DFT results

PET-OMat-S (machine-learned potential) gives Li₄HfCO₆ (C2, #5) (at p = 16 GPa) an average volume per atom of 9.1 Å3/atom.
DFT (PBEsol) gives Ge₆SeTe₅ (Cm, #8) ((001) biaxial strain, ε = +2%) (remark: doubtful: the gap is so narrow that the bands may be inverted) a CBM effective mass of 0.22 m_e.
PET-OMAD-S (machine-learned potential) gives ZrTiO4 (Cmmm) an average volume per atom of 11.5 Å3/atom.
r2SCAN meta-GGA predicts that wurtzite aluminum nitride has an average volume per atom of 10.4 Å3/atom. In experiments on it, the volume is 10.43 Å³/atom (diffraction).
DFT (PBEsol) predicts that SeMoS6 (P4/mmm) (at 4 GPa) (remark: doubtful) has a near-Fermi-level density of states (DOS, window half-width ≈ 0.2 eV) of 0.596 states/eV per atom.
DFT (PBEsol) gives Au₃Al (Pm3̄m, #221) a crystal density of 15.57 g/cm³, an avg. NN distance rNN of 2.856 Å, a unit-cell edge length a of 4.039 Å and an Al-site bond length averaged over the 12 nearest neighbours of 2.856 Å.
optB88-vdW predicts that brucite-type H₂CoO₂ ((0001) biaxial strain, ε = +0.8%) (remark: doubtful: the average over energy may be far from the value at the Fermi level itself, and can even change the other way) has a near-Fermi-level density of states (DOS, window half-width ≈ 0.2 eV) of 1.017 states/eV per atom.
SevenNet-0 (machine-learned potential) gives LiBeAs (P4/nmm, #129) an average volume per atom of 14.5 Å3/atom. Measurements on LiBeAs (P4/nmm) find a volume of 14.57 Å³/atom (diffraction).
DFT (PBEsol) gives MnFeOS (R3m) a unit-cell edge length a of 3.207 Å, a c-axis lattice parameter of 15.80 Å, a crystal density of 5.621 g/cm³ and an avg. NN distance rNN of 2.203 Å.
DFT (PBEsol) predicts that Zr2CN (P4/mmm) (P4/mmm order with 22% unlike pairs) (remark: doubtful: it includes the strain energy of another functional's geometry) has a total-energy difference E − E(ordered P4mm) of 16.24 meV/atom.
DFT (PBE) predicts that La₄BiSb (Cmmm, #65) has a crystal density of 7.277 g/cm³, an avg. NN distance rNN of 3.302 Å, a unit-cell edge length a of 6.642 Å, a lattice parameter b of 18.34 Å and a c-axis lattice parameter of 6.642 Å.
DFT-LDA predicts that MnAu (Pm3̄m, #221) has a magnetization M of 0.00 μB per atom.
HSE06@PBE predicts that GaAl₂As₃ (I4̄m2, #119) (+1% uniaxial strain parallel to [001]) has a calculated Eg^dir of 2.024 eV.
DFT (PBE) gives VC2 (P6/mmm) (on the lattice of VB2) an avg. NN distance rNN of 1.920 Å and a C-site bond length averaged over the 3 nearest neighbours of 1.730 Å.
DFT (PBEsol) predicts that AlTiNbO₆ (P4₂nm, #102) (+1% uniaxial strain parallel to [110]) has a calculated electronic band gap of 1.89 eV.
PET-OMat-S+D3(BJ) (machine-learned potential) predicts that Ba2ZrTiO6 (Fm-3m) (+1% uniaxial strain along [110]) (remark: without LO-TO splitting) has a highest optical phonon frequency at Γ of 760 cm⁻¹.
DFT (PBEsol) gives Ta₂CrV₂N₅ (P3m1, #156) (+1% [0001] uniaxial strain, lateral dimensions fixed) a near-Fermi-level density of states (DOS, window half-width ≈ 0.2 eV) of 0.253 states/eV per atom, a ΔE vs. the undeformed cell of 2.436 meV/atom and a uniaxial stress (tension positive) of 8.631 GPa.
GW (G0W0@PBE) predicts that TiSnS₄ (I4̄, #82) (-3% uniaxial strain parallel to [001]) has a calculated Eg^dir of 2.575 eV.
optB88-vdW gives Al₄TiC₄ (P3̄m1, #164) (constrained to the Al₄ZrC₄ lattice) a calculated electronic band gap of 0.00 eV.
LDA+U predicts that Ca₃SnTi₂O₉ (Cmmm, #65) has a direction-averaged hole mass mh (harmonic mean) of 1.166 m_e.
DFT (PBEsol) predicts that ZrO2 (Pca21) has a calculated electronic band gap of 3.84 eV. In the lab, ZrO2 (phase not stated) shows a band gap of 5.8 eV (indirect).
BLYP gives MnFeNi6 (P4/mmm) (-2.25% biaxial strain in the (110) plane) a magnetization M of 1.18 μB per atom.
PBE+U predicts that MnHf3O4F6 (Fm-3m) has a heat of formation of -3.78 eV atom⁻¹.
MACE-MPA-0 (machine-learned potential) predicts that BaSrSn₂S₆ (P6̄m2, #187) has a lowest zone-center optical phonon frequency (negative if imaginary) of -94.42 cm⁻¹.
r2SCAN+rVV10 predicts that Sr₂MnFeO₆ (P4/mmm, #123) has a near-Fermi-level density of states (DOS, window half-width ≈ 0.2 eV) of 0.090 states/eV per atom, a spin polarization ratio near the Fermi energy of 64.44 % and a largest single-site spin moment (m_max) of 3.278 μB.
DFT (PBE) gives copper indium telluride (CuInTe₂) (C2/m, #12) ((100) biaxial strain, ε = +1%) a near-Fermi-level density of states (DOS, window half-width ≈ 0.2 eV) of 0.659 states/eV per atom, a Fermi-surface average of vF of 5.652 10⁵ m/s, a ΔE vs. the undeformed cell of 0.952 meV/atom and an average in-plane stress (tensile positive) of 0.740 GPa.
PBE+rVV10L predicts that ordered CdTe₀.₅Se₀.₅ (P4mm, #99) has a near-Fermi-level density of states (DOS, window half-width ≈ 0.4 eV) of 0.190 states/eV per atom.
r2SCAN+rVV10 gives Li₂MnCoP₂ (P4̄m2, #115) ((001) biaxial strain, ε = +1%) a near-Fermi-level density of states (DOS, window half-width ≈ 0.2 eV) of 0.474 states/eV per atom, a ΔE vs. the undeformed cell of 1.663 meV/atom and an average in-plane stress (tensile positive) of 1.967 GPa.
DFT (PBE) gives B27 iron monoboride (ε_biax = +2% in the (001) plane, all other strains zero) an avg. NN distance rNN of 1.982 Å, a minimum first-shell distance around B of 1.812 Å and a maximum distance from B to its first-shell neighbors of 1.812 Å.
DFT (PBEsol) predicts that MgAl3B8 (Pmmm) (+3.6% biaxial strain in the (001) plane) has a unit-cell edge length a of 3.383 Å, a lattice parameter b of 5.428 Å, a c-axis lattice parameter of 5.998 Å, a crystal density of 2.890 g/cm³, an avg. NN distance rNN of 1.972 Å and a minimum first-shell distance around B of 1.735 Å.
r2SCAN meta-GGA gives Y2Al3BN6 (Cm) (at 4.5 GPa) (remark: doubtful) a direction-averaged hole mass mh (harmonic mean) of 3.377 m_e.
PET-MAD-S 1.6 (machine-learned potential) gives ordered Cs₀.₇₅Rb₀.₂₅F (Cmmm, #65) a bulk elastic modulus of 25 GPa.